Simulation summary

At the optB86b-vdW level, PtTe (P6$_{3}$/mmc) (remark: doubtful: it includes the strain energy of another functional's geometry) shows a ΔE$_{f}$ of -0.16 eV/atom.
According to PBEsol, Pd2GeSi (P21/m) has a ΔE$_{f}$ of -0.56 eV/atom.
At the PBE level, Mg$_{5}$S$_{4}$Se (R3m) shows a ΔE$_{f}$ of -1.39 eV/atom.
At the PBE level, Sc$_{3}$GaSi (Pm$\bar{3}$m) shows a ΔE$_{f}$ of -0.18 eV/atom.
According to PBEsol, NaNiS2 (C2/c) has a ΔE$_{f}$ of -0.54 eV/atom.
In the lab, Cr3Ga (Pm-3n) shows a formation enthalpy of -47.2 kJ/mol (powder, 298 K, direct synthesis calorimetry). According to PBEsol, Cr$_{3}$Ga (Pm$\bar{3}$n) has a ΔE$_{f}$ of -0.07 eV/atom.
At the PBEsol level, Ge$_{3}$Si$_{5}$C$_{4}$ (Pm) (remark: doubtful: it includes the strain energy of another functional's geometry) shows a ΔE$_{f}$ of 0.51 eV/atom.
According to PBEsol, ZrTiSiGe (Pmmm) has a ΔE$_{f}$ of -0.59 eV/atom.
At the MS2 level, GaBP$_{2}$ (P3m1) (remark: doubtful: it includes the strain energy of another functional's geometry) shows a ΔE$_{f}$ of -0.19 eV/atom.
At the PBE+D3(BJ) level, SrSnSe3 (P63/mmc) shows a ΔE$_{f}$ of -0.81 eV/atom.
According to PBEsol, HfNbO4 (R-3m) (remark: doubtful: it includes the strain energy of another functional's geometry) has a ΔE$_{f}$ of -2.95 eV/atom.
According to PBEsol, CuHg3 (Pm-3m) has a ΔE$_{f}$ of 0.19 eV/atom.
In experiments on AlLi (Fd-3m), the formation enthalpy is -13 kcal/mol, or -0.282 eV/atom (298 K). At the PET-MAD-S 1.6 (machine-learned potential) level, AlLi (P$\bar{6}$m2) shows a ΔE$_{f}$ of -0.07 eV/atom.
According to PBE+U, huntite-type GdGa$_{3}$B$_{4}$O$_{12}$ has a ΔE$_{f}$ of -2.77 eV/atom.
At the rVV10 level, RuIrSe$_{4}$ (P2/m) shows a ΔE$_{f}$ of -0.17 eV/atom.
At the PBE level, SmCr$_{2}$Fe$_{4}$Sb$_{6}$ (Cmcm) shows a ΔE$_{f}$ of 0.00 eV/atom.
According to PBEsol, SnC$_{3}$O$_{8}$ (C2/m) (remark: doubtful: it includes the strain energy of another functional's geometry) has a ΔE$_{f}$ of 0.13 eV/atom.
According to AM05, TiWC$_{2}$ (Pmm2) (remark: doubtful: it includes the strain energy of another functional's geometry) has a ΔE$_{f}$ of -0.13 eV/atom.
At the r²SCAN+D3(BJ) level, Bi$_{2}$Sc$_{4}$SeTe$_{8}$ (Cm) shows a ΔE$_{f}$ of -1.05 eV/atom.
Experiment gives VO2 (P21/c) a formation enthalpy of -172 kcal/mol (298 K). At the r2SCAN level, vanadium dioxide (I4/m) shows a ΔE$_{f}$ of -2.57 eV/atom.
According to PET-OMat-S (machine-learned potential), Zn$_{2}$Ge$_{2}$Se$_{3}$Te$_{3}$ (Cm) (remark: doubtful: it includes the strain energy of another functional's geometry) has a ΔE$_{f}$ of -0.14 eV/atom.
According to PBE, Zr$_{6}$AlSiC$_{4}$ (P$\bar{6}$m2) has a ΔE$_{f}$ of -0.84 eV/atom.
At the r2SCAN level, KBiHf$_{2}$Se$_{6}$ (P4/mmm) shows a ΔE$_{f}$ of -0.97 eV/atom.
According to PBE+U, EuNi2PbSn3 (Pnma) has a ΔE$_{f}$ of -0.27 eV/atom.
According to PBE+D3(BJ), HfSnS$_{3}$Se (P3m1) has a ΔE$_{f}$ of -1.07 eV/atom.
According to PBE+U, BaAgNi$_{2}$F$_{7}$ (Imma) has a ΔE$_{f}$ of -2.63 eV/atom.
According to PET-OMat-S (machine-learned potential), Cs$_{2}$PbCdBr$_{6}$ (P4/mmm) has a ΔE$_{f}$ of -1.40 eV/atom.
At the PBEsol level, WMoO6 (P4/mmm) shows a ΔE$_{f}$ of -2.04 eV/atom.
At the PBE level, SnSi$_{7}$C$_{8}$ (P3m1) (remark: doubtful: it includes the strain energy of another functional's geometry) shows a ΔE$_{f}$ of -0.04 eV/atom.
In the lab, AgSbS2 (phase not stated) shows a formation enthalpy of -103 kJ/mol (298 K, EMF). At the r2SCAN level, silver antimony sulfide (R3m) shows a ΔE$_{f}$ of -0.15 eV/atom.
At the AM05 level, GeZr$_{2}$TiO$_{8}$ (Pmm2) (remark: doubtful: it includes the strain energy of another functional's geometry) shows a ΔE$_{f}$ of -2.69 eV/atom.
At the r2SCAN level, Ta$_{3}$Mo$_{2}$VC$_{6}$ (Pm) (remark: doubtful: it includes the strain energy of another functional's geometry) shows a ΔE$_{f}$ of -0.42 eV/atom.